formula  space group  system  method  cell volume per atom [Å^3/atom]  measured
Ta2O5  I4/mmm  at 5 GPa  DFT (PBE)  18.2  Ta2O5 (Pmmm) at ambient pressure: volume = 12.73 Å³/atom (diffraction)
NaZn2Ge2  I4/mmm  +1% axial strain in the [001] direction  DFT-LDA  18.0  -
GaAlB2As4  Pmm2  -  DFT (PBE)  19.2  -
H2NiO2  C2/m  -  r²SCAN+rVV10  7.5  H2NiO2 (P-3m1): volume = 7.80 Å³/atom (293 K, diffraction)
Sm2Y2ZrFe25  Cmmm  -  DFT (PBE)  14.2  -
CrMo3O12  Pm  -0.5% axial strain in the [010] direction  rVV10  12.7  -
ordered In0.5Al0.5Sb  P-4m2  under an applied pressure of 4 GPa  MACE-MPA-0+D3(BJ) (machine-learned potential)  29.6  -
rutile SnO2  -  (001)-plane biaxial strain: +1.2%  DFT (PBEsol)  12.4  unstrained SnO2 (P42/mnm): volume = 11.97 Å³/atom (diffraction)
dhcp Al  P63/mmc  (0001)-plane biaxial strain: +1%  revPBE  16.6  unstrained Al (Fm-3m): volume = 16.41 Å³/atom (diffraction)
ZnSnO3  C2/m  +2% axial strain in the [010] direction  rigid-ion Morse (force field)  12.2  -
Ruddlesden-Popper Sr2SnO4  I4/mmm  (001)-plane biaxial strain: +0.5%  CHGNet 0.3.0 (machine-learned potential)  15.5  -
ordered In0.5Ga0.5N  P3m1  (10-10)-plane biaxial strain: +1.5%  GFN1-xTB (tight binding)  15.2  -